formula; space group; case; functional; remark; result; measured
HfCrSb2; P-3m1; -; WC; -; net magnetic moment 0.00 μB/atom; -
Sr₂OBr₂; Cmmm; -; PBE; -; formation energy -2.29 eV/atom; -
beta-quartz GeO₂; P6₂22; -; PBE+D3; -; formation energy -1.45 eV/atom; GeO2 (phase not stated): formation enthalpy = -580 kJ/mol (298 K)
ordered Sn₀.₂Si₀.₈C; I-4m2; +1.5% equibiaxial strain in (001), other strain components zero; PBE0; -; calculated smallest direct gap 2.821 eV; -
scandium silver bromide (ScAgBr₄); P2/m; uniaxially strained by -1.6% along [001]; PBE+D3(BJ); -; calculated band gap 1.35 eV; -
Sb₂Se; I4₁/amd; -; PET-OMAD-S (machine-learned potential); -; "elastic constant C44 28.75 GPa; Poisson's ratio (Hill average) 0.313; longitudinal speed of sound in a polycrystal 3.664 km/s; transverse speed of sound in a polycrystal 1.912 km/s; elastic Debye temperature 210.1 K"; -
Ti2Nb3CrN6; Cm; -; WC; doubtful: it includes the strain energy of another functional's geometry; formation energy -1.53 eV/atom; -
BaNbPt₄ intermetallic; F-43m; -; PBE; doubtful: it includes the strain energy of another functional's geometry; formation energy -0.10 eV/atom; -
tetragonal MoSi₂; -; -; SCAN; -; volume 13.3 Å³/atom; volume = 13.42 Å³/atom (diffraction)
PbHfO2S; P4/mmm; at 15 GPa; rev-vdW-DF2; -; calculated band gap 1.31 eV; -
Ga₃In₄P₆As; Cm; sheared by +1.12% between the [010] and [100] axes; r2SCAN; -; "energy relative to the unstrained cell 0.479 meV/atom; shear stress 0.579 GPa"; -
Li₂BC₂; I4/mmm; constrained to the Sc₂BC₂ lattice; PBE; -; "mean distance to the nearest neighbour 1.685 Å; mean distance from the Li site to its 5 nearest neighbours 2.337 Å"; -
RuTaCN; P3m1; -; SevenNet-0 (machine-learned potential); doubtful: it relaxed to a cell whose proportions differ from the given one's by over 8%; volume 11.6 Å³/atom; -
manganese bismuth sulfide (MnBi₂S₄); -; 2D sheet, under an in-plane biaxial strain of -1%; PBEsol; -; calculated band gap 0.76 eV; -
palladium cobalt silicide (Pd₃Co₅Si₈); Cm; -; r2SCAN; doubtful: it includes the strain energy of another functional's geometry; formation energy -0.44 eV/atom; -
Co₄Mn₂GeSb; R-3m; -; r2SCAN; doubtful: it includes the strain energy of another functional's geometry; formation energy -0.22 eV/atom; -
NiCoGeSi; P2₁; -0.5% isotropic strain within the (100) plane; PBE; -; "density of states at the Fermi level 0.484 states/eV per atom; energy relative to the unstrained cell 0.505 meV/atom; mean in-plane stress, positive in tension -1.218 GPa"; -
NiAs-type CrTe; -; ferromagnetic; PBE; -; net magnetic moment 1.94 μB/atom; CrTe (B8_1 (NiAs type), P63/mmc): saturation moment per atom = 1.23 μB (given as 2S)
nickel tin antimonide (Ni₉Sn₂Sb); I4/mmm; uniaxially strained by +3% along [100], zero transverse strain; PBE; -; "energy relative to the unstrained cell 7.624 meV/atom; uniaxial stress, positive in tension 6.219 GPa"; -
PdPtTe₂S₂; Pm; -1.6% isotropic strain within the (001) plane; r²SCAN+D3(BJ); -; "density of states within about 0.2 eV of the Fermi level 0.127 states/eV per atom; energy relative to the unstrained cell 0.581 meV/atom; mean in-plane stress, positive in tension -0.779 GPa"; -
ordered Cs₀.₅K₀.₅Cl; R-3m; -; MS2; -; calculated band gap 5.58 eV; -
titanium molybdenum nitride (TiMoN₂); P-6m2; +1% isotropic strain within the (0001) plane; PBEsol; -; "lattice constant a 2.868 Å; lattice constant c 5.505 Å; density 7.275 g/cm³; mean distance to the nearest neighbour 2.146 Å; shortest distance from Mo to its first shell of neighbours 2.138 Å; longest distance from Mo to its first shell of neighbours 2.138 Å"; -
cesium copper oxide (CsCuO₂); Cmcm; -; HSE03; -; calculated band gap 2.65 eV; -
NbGeO₄; I-4m2; -; LDA; -; volume 12.1 Å³/atom; -